BiNbO4 (P-1): calculated and measured properties

Highest zone-center phonon (calculated without LO-TO splitting). Calculations give 862.5 cm⁻¹ with DFT (PBEsol) and 885 cm⁻¹ with r2SCAN meta-GGA. Measurements give 900 cm⁻¹ (powder, Raman scattering at room temperature).

Band gap. Calculations give 4.29 eV with DD-RSH-CAM with spin-orbit coupling, 2.68 eV with revTPSS, 4.24 eV with HSE06@PBE, 3.05 eV with r2SCAN+D3(BJ)-ATM, 2.59 eV with DFT-LDA, 2.59 eV with AM05, 2.53 eV with DFT (PBE), 4.79 eV with r2SCAN0, 2.84 eV with MS-PBEl, 4.15 eV with GW (G₀W₀@r2SCAN), 2.52 eV with DFT (PBEsol), 2.73 eV with TPSS, 3.05 eV with r2SCAN meta-GGA and 3.85 eV with HSE06 hybrid DFT. In the lab it is 3.36 eV (optical gap, at an unstated temperature, by diffuse reflectance, on a polycrystal).

Volume. Calculations give 14.22 Å³/atom with PET-OMat-S (machine-learned potential), 13.75 Å³/atom with r2SCAN meta-GGA, 13.77 Å³/atom with MACE-MPA-0+D3(BJ) (machine-learned potential), 13.48 Å³/atom with DFT (PBEsol), 13.8 Å³/atom with HSE06 hybrid DFT, 13.52 Å³/atom with r2SCAN+rVV10 and 13.76 Å³/atom with SevenNet-l3i5+D3(BJ) (machine-learned potential). Experiment gives 13.55 Å³/atom (diffraction).